Simulation summary

When W2MoN3 (P1) is calculated with PBE, the calculated band gap is 0.00 eV.

We ran HSE06 on the (100) surface plane of InN5Sc2Y2 (C2/m) (slab thickness = 9.6 Å) and found that its calculated band gap is 0.18 eV.

We ran RPBE on HfTe2 (P-3m1) and found that its calculated band gap is 0.00 eV.

We ran PBE on ordered Sc0.5In0.5N (R-3m) and found that its calculated band gap is 1.88 eV.

As measured, GeO2 (P42/mnm) has a band gap of 4.68 eV (rutile, 10 K, optical absorption). We ran HSE06 on rutile GeO2 (P4_2/mnm) and found that its calculated band gap is 3.74 eV.

We ran B3LYP on O8Ti3V (Cm) and found that its calculated band gap is 2.95 eV.

We ran r²SCAN on the (100) surface plane of HfO4Sn (Cmmm) (slab thickness = 10.2 Å) and found that its calculated band gap is 1.66 eV.

When the (010) surface plane of HNaS (P2_1/m) (slab thickness = 9.0 Å) is calculated with r²SCAN, the calculated band gap is 3.86 eV.

As measured, bulk LiNbO3 (R3c) has a band gap of 4.0 eV (approximate). We ran HSE06@PBE on the (11-20) surface plane of trigonal LiNbO3 (slab thickness = 10.3 Å) and found that its calculated band gap is 5.05 eV.

When a sheet of WSeTe (P-3m1) (1 layer) is calculated with r²SCAN+D3(BJ), the calculated band gap is 1.48 eV.

We ran PBE on the (10-10) surface of AgNiSn2 (P-3m1) (3.6 Å film) and found that its calculated band gap is 0.00 eV.

When a (001) surface slab of Pd (~14 Å thick) is calculated with PBEsol, the calculated band gap is 0.00 eV.

When STe2V2 (P-6m2) is calculated with PBEsol, the calculated band gap is 0.00 eV.

We ran HSE06 on a 2D sheet of Se4SnZr (remark: doubtful: the step to a band edge, which was taken from another method's bands, may not hold here) and found that its calculated band gap is 0.00 eV.

Experiment gives BN (hexagonal, P63/mmc) a band gap of 5.9 eV (monolayer, 298 K, approximate value). We ran LAK on a 2D sheet of BN (Fmm2) (1 layer thick) and found that its calculated band gap is 5.06 eV.

In the lab, bulk CoGa4Th (Cmcm) shows a band gap of 0 eV (metallic, no gap). We ran PBEsol on the (110) surface plane of CoGa4Th (Cmcm) (slab thickness = 4.0 Å) and found that its calculated band gap is 0.00 eV.

As measured, AsV (Pnma) has a band gap of 0 eV (metallic, no gap). When AsV (P6_3/mmc) is calculated with PBE, the calculated band gap is 0.00 eV.

When a 2D sheet of ordered PbI1.75Br0.25 is calculated with LDA, the calculated band gap is 2.37 eV.

In the lab, bulk Br2Pb (Pnma) shows a band gap of 4.1 eV (8 K, two-photon excitation spectroscopy). When a 2D sheet of Br2Pb (Cmce) (thickness of 2 layers) is calculated with r²SCAN, the calculated band gap is 3.10 eV.

We ran PBE0 on ordered Si0.5Sn0.25Ge0.25 (P31m) and found that its calculated band gap is 1.48 eV.

When a (110) film of AlP (about 12 Å thick) is calculated with r²SCAN, the calculated band gap is 1.55 eV.

When a (001) film of NbC (about 9 Å thick, with In for the outermost Nb) is calculated with PBEsol, the calculated band gap is 0.00 eV.

When a sheet of MoPI (P63mc) (2 layers) is calculated with rev-vdW-DF2, the calculated band gap is 0.00 eV.

We ran WC on CoNiO5Sr2 (P4/mmm) and found that its calculated band gap is 0.00 eV.

We ran PBEsol on a (11-20) film of B2NP (about 7 Å thick (on the ordered crystal's own axes), with Sb for the outermost P) and found that its calculated band gap is 0.35 eV.

We ran B3LYP on the (001) surface plane of wulfenite (MoO4Pb) (slab thickness = 9.0 Å) and found that its calculated band gap is 4.05 eV.

When Al3InSb2As2 (Cmm2) is calculated with HSE06+D3(BJ), the calculated band gap is 1.12 eV.

When ordered Mg0.75Zn0.25Cl2 (P1) is calculated with HSEsol, the calculated band gap is 6.27 eV.

Experimentally, NaO3Ta (orthorhombic, Pnma) has a band gap of 4.1 eV (direct). When NaO3Ta (R3c) is calculated with HSE06@PBE, the calculated band gap is 4.59 eV.

We ran optB88-vdW on a (100) surface slab of GeNiPdSi (with a thickness of about 8 Å, orientation given in the ordered crystal's own axes) and found that its calculated band gap is 0.00 eV.

Experimentally, Si0.5Ge0.5 (alloy, amorphous) has an optical gap of 1.45 eV (film, hydrogenated a-Si,Ge:H, about 50 at.% Ge, glow discharge, Tauc plot). We ran HSE06 on ordered Si0.5Ge0.5 (Imm2) and found that its calculated band gap is 0.78 eV.

Measurements on LaCl3 (P63/m) find a band gap of 7.0 eV. We ran PBEsol on hexagonal LaCl3 (P63/m) and found that its calculated band gap is 3.81 eV.